PBEsol predicts that rhombohedral magnesium carbodiimide (MgCN2) (space group R-3m) (+2.25% [11-20]/[1-100] shear strain) has a calculated smallest direct gap of 4.454 eV.
mBJ gives rhombohedral Cd1 Pb3 S4 (space group R-3m) a calculated smallest direct gap of 1.458 eV.
HSE06 gives NaLi2AgI4 (space group I-42m) (-4.5% uniaxial strain along [110]) a calculated smallest direct gap of 4.110 eV.
r²SCAN predicts that orthorhombic Nb1 Rb1 Se3 (space group Cmc21) (-1% (001) biaxial strain) (remark: doubtful: the gap is so narrow that the bands may be crossed or inverted) has a calculated smallest direct gap of 0.056 eV.
r2SCAN+SOC gives tetragonal Mg5 Se2 Te3 (space group I-4m2) (uniaxial strain ∥ [001]: -0.8%) a calculated smallest direct gap of 2.622 eV.
HSE06 predicts that CdBeSSe (space group Pmn21) (+2.4% biaxial strain in the (001) plane) has a calculated smallest direct gap of 2.913 eV.
HSE06 predicts that CuBi3O6 (space group P2/m) has a calculated smallest direct gap of 1.590 eV.
HISS gives monoclinic Ga1 Se2 Y1 (space group Pm) a calculated smallest direct gap of 1.239 eV.
mTASK gives triclinic Br5 Cl1 In1 Li2 Rb1 (space group P1) (external pressure of 2 GPa) a calculated smallest direct gap of 4.724 eV.
LDA predicts that orthorhombic In1 Nb1 Rb1 Te4 Tl1 (space group I222) (using the CsTlInNbTe4 cell parameters) has a calculated smallest direct gap of 1.278 eV.
TASK gives trigonal B2 Ga1 P3 (space group P3m1) a calculated smallest direct gap of 1.824 eV.
HSE06 predicts that orthorhombic K1 S3 Tl1 (space group Cmc21) has a calculated smallest direct gap of 1.740 eV.
HSE06 predicts that CaBi2ZrO6 (space group R3) has a calculated smallest direct gap of 4.424 eV.
B1WC predicts that rhombohedral scandium orthoaluminate (ScAlO3) (space group R-3) has a calculated smallest direct gap of 6.161 eV.
optB88-vdW predicts that monoclinic Ge2 Sb1 Sc1 Se5 (space group Cm) has a calculated smallest direct gap of 0.820 eV.
PBEsol+D3(BJ) gives chalcopyrite ZnSiAs2 (space group I-42d) (at 1.5 GPa) a calculated smallest direct gap of 1.035 eV. When ZnSiAs2 (I-42d) at ambient pressure is measured, the smallest direct gap is 2.13 eV (300 K, A transition, electroreflectance).
rMGGAC gives hexagonal Rb1 Te2 Y1 (space group P63/mmc) a calculated smallest direct gap of 2.852 eV.
HSE06 gives BN (space group Fmm2) (+3.6% shear strain between [001] and [010]) a calculated smallest direct gap of 5.940 eV. Experiment gives BN (hexagonal (h-BN), P63/mmc) a smallest direct gap of 6.4 eV (film, 300 K, photocurrent spectroscopy).
LDA gives orthorhombic Al2 Ba1 Se2 Te2 (space group Cccm) (uniaxial strain ∥ [100]: +1%) a calculated smallest direct gap of 2.397 eV.
HSE06+D3(BJ) gives trigonal Pt1 S1 Se3 Zr1 (space group P3m1) (remark: doubtful: the gap is so narrow that the bands may be crossed or inverted) a calculated smallest direct gap of 0.972 eV.
SOGGA11-X gives rhombohedral H1 S2 Ta1 (space group R3m) a calculated smallest direct gap of 4.616 eV.
rev-vdW-DF2 predicts that monoclinic Au1 P1 S2 (space group Pm) has a calculated smallest direct gap of 0.689 eV.
LDA gives calcia (CaO) (uniaxially strained by +1.6% along [110], zero transverse strain) a calculated smallest direct gap of 3.783 eV. Experiment gives unstrained CaO (NaCl structure, Fm-3m) a smallest direct gap of 6.88 eV (2 K, at X).
PBEsol predicts that orthorhombic Br1 H2 I3 Tl2 (space group Fmm2) (+1% (001) biaxial strain) has a calculated smallest direct gap of 1.750 eV.